PET-OMat-S (machine-learned potential) predicts that Cu3Li (Pm-3m, No. 221) has a V/N of 11.9 Å³ per atom.
rSCAN predicts that CdHgSnSiBi4 (I-4, No. 82) (remark: doubtful: it includes the strain energy of another functional's geometry) has an E_f of 0.17 eV/atom.
PET-MAD-S 1.6 (machine-learned potential) predicts that CuGe2As3 (Cc) (remark: without LO-TO splitting) has a highest phonon wavenumber at q = 0 (without LO–TO splitting) of 267 cm^-1.
In experiments on PtSi (Pnma), the volume is 14.95 Å³/atom (diffraction). r2SCAN+SOC predicts that orthorhombic PtSi (Pnma, No. 62) has a V/N of 15.0 Å³ per atom.
PET-OMat-S (machine-learned potential) gives Mo5Ti (Cmmm, No. 65) (in the VMo5 lattice) (remark: without LO-TO splitting) a highest phonon wavenumber at q = 0 (without LO–TO splitting) of 284 cm^-1.
PBEsol gives Cs2Na2OI2 (I4/mmm) a static ε_r of 10.1.
HSE06 gives CsKNaSb (P-3m1) a calculated direct gap E_g,dir of 0.966 eV.
HSE06 predicts that ZnCaO2 (P4/mmm, No. 123) has a V/N of 12.4 Å³ per atom.